Simulation summary

HfVO4 (hafnium vanadium oxide) (No. 166) was studied in DFT-PBE (remark: doubtful: it includes the strain energy of another functional's geometry), where its formation enthalpy equals -2.6 eV per atom.
spinel Ni2GeO4 ((001) plane strained biaxially by +1.6%, remaining dimensions unchanged) was studied in DFT-PBEsol, where its average nearest-neighbour interatomic distance equals 1.880 angstrom, its min. Ge–1NN distance equals 1.813 angstrom and its distance from germanium to the furthest atom in its first coordination sphere equals 1.813 angstrom.
Within DFT-PBEsol, VC (vanadium carbide) (No. 225) (at the lattice parameters of TaC) is found to have a density of states within about 0.2 eV of the Fermi energy of 0.772 states/eV per atom, an average Fermi velocity of 3.669 10⁵ m/s, a G_Hill of 109.6 GPa, a VRH Young's modulus of 246.9 GPa, an elastic constant C11 of 210.3 GPa and an elastic constant C12 of 60.31 GPa. As measured, unstrained VC (B1, Fm-3m) has a Young's modulus of 434 GPa.
Within GW (G0W0@PBE), AgCuCl2 (silver copper chloride) (No. 156) is found to have a theoretical smallest valence-to-conduction band gap at the same k-point of 1.141 eV.
Within SevenNet-l3i5 (machine-learned potential), ordered Ge0.25Si0.75O2 (No. 5) (under an applied pressure of 4 GPa) (remark: without LO-TO splitting) is found to have a top zone-centre optical mode of 1108 cm⁻¹.
Within r²SCAN+D4, AlBiO3 (R-3) (+1.2% biaxial strain in the (0001) plane) is found to have an energy difference ΔE with respect to the unstrained lattice of 3.118 meV/atom and a mean in-plane stress σ∥ (positive = tensile) of 2.923 GPa.
intermetallic Co2CuIn (No. 156) was studied in PW91, where its magnetic moment per atom equals 0.8 μB/atom.
Within DFT (LDA), PbO (lead oxide) (No. 225) is found to have a volume of 17 Å³ per atom. In experiments on PbO (P4/nmm), the volume is 19.84 Å³/atom (diffraction).
LiCl (lithium chloride) (No. 221) was studied in DFT-PBE, where its volume equals 17 Å³ per atom. In experiments on LiCl (Fm-3m), the volume is 17.00 Å³/atom (diffraction).
Within DFT-PBE, intermetallic PtCo (No. 12) is found to have a density of states within about 0.2 eV of the Fermi energy of 0.991 states/eV per atom, an average Fermi velocity of 3.172 10⁵ m/s, a spin polarisation in the vicinity of the Fermi level of -66.08 % and a highest spin moment of any atom of 1.911 μ_B. When PtCo (CuAuI type, P4/mmm) is measured, the ordered moment is 1.6 μB (for Co, atomically ordered).
HfTiZr2O8 (P-1) (+3% biaxial strain in the (001) plane) was studied in DFT (r2SCAN), where its a equals 4.945 angstrom, its b-axis lattice constant equals 5.902 angstrom, its c lattice constant equals 5.647 angstrom, its calculated density equals 5.907 g/cc, its average nearest-neighbour interatomic distance equals 2.034 angstrom and its min. O–1NN distance equals 1.960 angstrom.
GeSi11 (No. 25) was studied in GLLB-SC (remark: doubtful), where its me* equals 0.27 m_e.
Within DFT-PBEsol, trigonal Te (No. 154) is found to have a K0 of 37 GPa. As measured, it has a bulk modulus of 23 GPa (measurement temperature between 1 and 300 K).
Within SevenNet-0 (machine-learned potential), intermetallic AgCu5Sn2 (No. 6) is found to have a G_Hill of 18.92 GPa, a VRH Young's modulus of 53.57 GPa, an isotropic Poisson ratio (VRH) of 0.416, a polycrystalline longitudinal sound velocity of 3.824 km/s, a polycrystalline transverse sound velocity of 1.452 km/s and a Debye temperature (elastic) of 197.4 K.
Within WC, CoPt3GeSi3 (No. 6) is found to have a density of states within about 0.2 eV of the Fermi energy of 0.304 states/eV per atom.
ScGe2InTe5 (No. 156) was studied in rev-vdW-DF2 (remark: doubtful), where its density of states within about 0.2 eV of the Fermi energy equals 0.155 states/eV per atom.